DFT results

GGA-PBEsol gives chalcopyrite magnesium silicon arsenide (+1.6% (100) biaxial strain, out-of-plane dimension fixed) a calculated direct gap Eg,dir of 1.149 eV. When unstrained MgSiAs2 (I-42d) is measured, the band gap is 1.83 eV.